DFT results

lanthanum titanium trioxide (LaTiO₃) (space group Pm-3m, no. 221), with the lattice vectors of LaCoO₃
functional: PW91
calculated band gap E_g: 0.00 eV
experiment: unstrained LaTiO3 (Pnma): band gap 0.2 eV (300 K, optical conductivity)

Ga₂AlAs₃ (gallium aluminum arsenide) (space group Imm2, no. 44), (001)-plane biaxial strain: -2%
functional: HSE06@PBE
calculated band gap E_g: 1.83 eV

KCu₂NbSe₄ (potassium copper niobium selenide) (space group Ama2, no. 40), (001)-plane biaxial strain: -1.6%
functional: r²SCAN
calculated band gap E_g: 1.64 eV

platinum disulfide (PtS₂), sheet
functional: HSE06
calculated band gap E_g: 2.65 eV